I3 In2 Na1 [Immm, #71], (010) biaxial strain, ε = -3%
functional: r2SCAN
lattice constant a: 4.581 Å
lattice constant b: 6.912 Å
lattice constant c: 14.31 Å
density: 4.642 g/cm³
mean distance to the nearest neighbour: 3.236 Å
shortest distance from Na to its first shell of neighbours: 3.136 Å

Mo2PtNi [Cmmm]
functional: r2SCAN
lattice constant a: 5.267 Å
lattice constant b: 8.065 Å
lattice constant c: 2.667 Å
density: 13.07 g/cm³
mean distance to the nearest neighbour: 2.633 Å

Al3 Co1 Ti2 [P4/mmm, #123]
functional: r2SCAN
lattice constant a: 2.811 Å
lattice constant c: 10.96 Å
density: 4.519 g/cm³
mean distance to the nearest neighbour: 2.628 Å
mean distance from Al to its 4 nearest neighbours: 2.567 Å

Ag1 Cu3 Ru2 [Amm2, #38], at 6 gigapascals
functional: r2SCAN
lattice constant a: 4.409 Å
lattice constant b: 2.499 Å
lattice constant c: 14.15 Å
density: 10.66 g/cm³
mean distance to the nearest neighbour: 2.499 Å
shortest distance from Ru to its first shell of neighbours: 2.499 Å

Ba2SrBi2 [P-3m1]
functional: r2SCAN
lattice constant a: 5.889 Å
lattice constant c: 7.511 Å
density: 5.744 g/cm³
mean distance to the nearest neighbour: 3.530 Å

Ba2Cu3S5 [Cmmm], +2% biaxial strain in the (001) plane
functional: PBEsol
lattice constant a: 4.674 Å
lattice constant b: 23.87 Å
lattice constant c: 4.241 Å
density: 4.391 g/cm³
mean distance to the nearest neighbour: 2.431 Å
shortest distance from S to its first shell of neighbours: 2.215 Å

Ga1 In1 Te3 [Cmc2$_1$, #36]
functional: r2SCAN+D3(BJ)
lattice constant a: 4.232 Å
lattice constant b: 21.87 Å
lattice constant c: 6.963 Å
density: 5.848 g/cm³
mean distance to the nearest neighbour: 2.675 Å
shortest distance from Te to its first shell of neighbours: 2.585 Å

Bi2 O2 Se1 [I4/mmm, #139], at 7.5 gigapascals
functional: r2SCAN
lattice constant a: 3.822 Å
lattice constant c: 11.87 Å
density: 10.14 g/cm³
mean distance to the nearest neighbour: 2.470 Å
shortest distance from Se to its first shell of neighbours: 3.196 Å
longest distance from Se to its first shell of neighbours: 3.822 Å
expt.: Bi2 O2 Se1 (tetragonal layered, I4/mmm) at ambient pressure: a = 3.88, c = 12.16 Å

YScAl2N4 [C2/m], +4.5% biaxial strain in the (001) plane
functional: r2SCAN
lattice constant a: 10.65 Å
lattice constant b: 3.232 Å
lattice constant c: 5.323 Å
density: 4.530 g/cm³
mean distance to the nearest neighbour: 2.071 Å
shortest distance from Al to its first shell of neighbours: 1.973 Å

Ge7 Si4 Sn1 [P1, #1]
functional: r2SCAN
lattice constant a: 6.936 Å
lattice constant b: 6.937 Å
lattice constant c: 6.937 Å
density: 4.506 g/cm³
mean distance to the nearest neighbour: 2.413 Å
shortest distance from Sn to its first shell of neighbours: 2.569 Å

Ge1 O2 Si1 Sr6 [Imm2, #44], at 2 gigapascals
functional: HSE06
lattice constant a: 7.024 Å
lattice constant b: 9.951 Å
lattice constant c: 7.068 Å
density: 4.426 g/cm³
mean distance to the nearest neighbour: 2.639 Å

Cl2 Ga1 I1 [C2/m, #12]
functional: r2SCAN+D3(BJ)
lattice constant a: 12.08 Å
lattice constant b: 7.423 Å
lattice constant c: 7.385 Å
density: 3.230 g/cm³
mean distance to the nearest neighbour: 2.260 Å
β of the conventional cell: 123.8 °

Fr2AgGaF6 [Fm-3m], +1.5% biaxial strain in the (111) plane
functional: HSE06
lattice constant a: 9.053 Å
density: 6.606 g/cm³
mean distance to the nearest neighbour: 2.241 Å
shortest distance from F to its first shell of neighbours: 1.922 Å
longest distance from F to its first shell of neighbours: 1.922 Å
strain normal to the (111) plane: -1.279 %

Au1 V1 Zr1 [P4/nmm, #129], at 2.5 gigapascals
functional: r2SCAN
lattice constant a: 3.351 Å
lattice constant c: 9.349 Å
density: 10.73 g/cm³
mean distance to the nearest neighbour: 2.776 Å
mean distance from the Au site to its 12 nearest neighbours: 2.998 Å

Cu1 O2 Sr1 [Cmcm, #63], at 2.5 gigapascals
functional: r2SCAN
lattice constant a: 3.536 Å
lattice constant b: 16.08 Å
lattice constant c: 3.906 Å
density: 5.478 g/cm³
mean distance to the nearest neighbour: 2.028 Å
shortest distance from Sr to its first shell of neighbours: 2.465 Å
expt.: Cu1 O2 Sr1 (Cmcm): a = 3.58, b = 16.33, c = 3.92 Å (on the paper's own axes); Cu1 O2 Sr1 (Cmcm) at ambient pressure: density 5.32 g/cm³ (single crystal, X-ray density)

Al2 S5 Se1 Zn3 [R3, #146]
functional: r2SCAN
lattice constant a: 6.637 Å
lattice constant c: 18.38 Å
density: 3.477 g/cm³
mean distance to the nearest neighbour: 2.298 Å
shortest distance from S to its first shell of neighbours: 2.263 Å
longest distance from S to its first shell of neighbours: 2.395 Å

Mo2 S5 Te3 Ti2 [P3m1, #156], +1.5% strain applied along the [1$\bar{1}$00] axis
functional: r2SCAN+D3(BJ)
lattice constant a: 3.404 Å
lattice constant c: 25.79 Å
density: 5.391 g/cm³
mean distance to the nearest neighbour: 2.494 Å
shortest distance from Mo to its first shell of neighbours: 2.426 Å
longest distance from Mo to its first shell of neighbours: 2.722 Å

ordered Sn$_{0.75}$Ge$_{0.25}$O$_2$ [P$\bar{4}$m2, #115]
functional: r2SCAN
lattice constant a: 3.932 Å
lattice constant c: 9.947 Å
density: 6.011 g/cm³
mean distance to the nearest neighbour: 1.980 Å

ordered AlP$_{0.8}$Sb$_{0.2}$ [R3m, #160], (0001) biaxial strain, ε = +1%
functional: r2SCAN
lattice constant a: 4.002 Å
lattice constant c: 48.52 Å
density: 2.817 g/cm³
mean distance to the nearest neighbour: 2.396 Å
shortest distance from Sb to its first shell of neighbours: 2.562 Å
longest distance from Sb to its first shell of neighbours: 2.653 Å

Ga2 In1 P3 [P3m1, #156], (0001) biaxial strain, ε = +0.8%
functional: r2SCAN
lattice constant a: 3.990 Å
lattice constant c: 9.704 Å
density: 4.309 g/cm³
mean distance to the nearest neighbour: 2.391 Å
shortest distance from Ga to its first shell of neighbours: 2.351 Å
longest distance from Ga to its first shell of neighbours: 2.420 Å

ordered Mg$_{0.8}$Zn$_{0.2}$O [Immm, #71], at 4 gigapascals
functional: r2SCAN
lattice constant a: 2.958 Å
lattice constant b: 4.180 Å
lattice constant c: 14.79 Å
density: 4.406 g/cm³
mean distance to the nearest neighbour: 2.080 Å
shortest distance from Mg to its first shell of neighbours: 2.069 Å

Sn5Ge2Si3 [Imm2], -1.6% biaxial strain in the (100) plane
functional: r2SCAN
lattice constant a: 4.307 Å
lattice constant b: 4.208 Å
lattice constant c: 29.98 Å
density: 5.032 g/cm³
mean distance to the nearest neighbour: 2.565 Å
shortest distance from Si to its first shell of neighbours: 2.437 Å

Au5Sn [R32], +1.5% uniaxial strain along [0001]
functional: r2SCAN
lattice constant a: 5.103 Å
lattice constant c: 14.74 Å
density: 16.54 g/cm³
mean distance to the nearest neighbour: 2.927 Å
shortest distance from Sn to its first shell of neighbours: 2.946 Å
longest distance from Sn to its first shell of neighbours: 2.994 Å
expt.: unstrained Au5Sn (ζ', R32): density 16300 kg/m³, or 16.3 g/cm³; unstrained Au5Sn (R32): a = 5.092, c = 14.333 Å (diffraction)

wurtzite BP [P63mc], +2% uniaxial strain along [11-20]
functional: r2SCAN
lattice constant a: 3.198 Å
lattice constant c: 5.286 Å
density: 2.932 g/cm³
mean distance to the nearest neighbour: 1.958 Å
shortest distance from P to its first shell of neighbours: 1.958 Å
longest distance from P to its first shell of neighbours: 1.982 Å
expt.: unstrained BP (cubic, F-43m): density 2.97 g/cm³ (theoretical density)

Cl4 Sn1 [C2/c, #15], at 3 gigapascals
functional: r2SCAN+D3(BJ)
lattice constant a: 11.30 Å
lattice constant b: 4.986 Å
lattice constant c: 9.910 Å
density: 3.455 g/cm³
mean distance to the nearest neighbour: 2.290 Å
mean distance from the Sn site to its 4 nearest neighbours: 2.290 Å

Hg1 Se2 Sn1 [R3m, #160]
functional: r2SCAN+rVV10
lattice constant a: 4.159 Å
lattice constant c: 23.91 Å
density: 6.636 g/cm³
mean distance to the nearest neighbour: 2.674 Å

Ag1 F6 Ti1 [P$\bar{1}$, #2], (001) biaxial strain, ε = +1.5%
functional: r2SCAN
lattice constant a: 5.146 Å
lattice constant b: 5.277 Å
lattice constant c: 5.483 Å
density: 3.965 g/cm³
mean distance to the nearest neighbour: 1.899 Å
shortest distance from Ti to its first shell of neighbours: 1.829 Å
expt.: Ag1 F6 Ti1 (P-1): a = 5.16, b = 5.161, c = 5.675 Å (powder, on the paper's own axes)

Ir1 Rh1 Si2 Zn4 [P$\bar{6}$m2, #187]
functional: PBEsol
lattice constant a: 4.030 Å
lattice constant c: 8.182 Å
density: 8.843 g/cm³
mean distance to the nearest neighbour: 2.471 Å

Ba1 S1 Se1 [Cmcm, #63]
functional: HSE06+D3
lattice constant a: 4.350 Å
lattice constant b: 19.33 Å
lattice constant c: 4.343 Å
density: 4.518 g/cm³
mean distance to the nearest neighbour: 2.571 Å

TiTa2Mo6 [P-31m]
functional: r2SCAN
lattice constant a: 7.731 Å
lattice constant c: 2.799 Å
density: 11.29 g/cm³
mean distance to the nearest neighbour: 2.720 Å

Mo2 Nb1 [Cmcm, #63], at 6 gigapascals
functional: r2SCAN
lattice constant a: 3.169 Å
lattice constant b: 13.50 Å
lattice constant c: 4.478 Å
density: 9.874 g/cm³
mean distance to the nearest neighbour: 2.705 Å
shortest distance from Nb to its first shell of neighbours: 2.743 Å

Br1 C1 I1 N2 Sr2 [Cm, #8]
functional: r2SCAN
lattice constant a: 9.851 Å
lattice constant b: 4.373 Å
lattice constant c: 8.430 Å
density: 3.882 g/cm³
mean distance to the nearest neighbour: 2.196 Å
β of the conventional cell: 96.20 °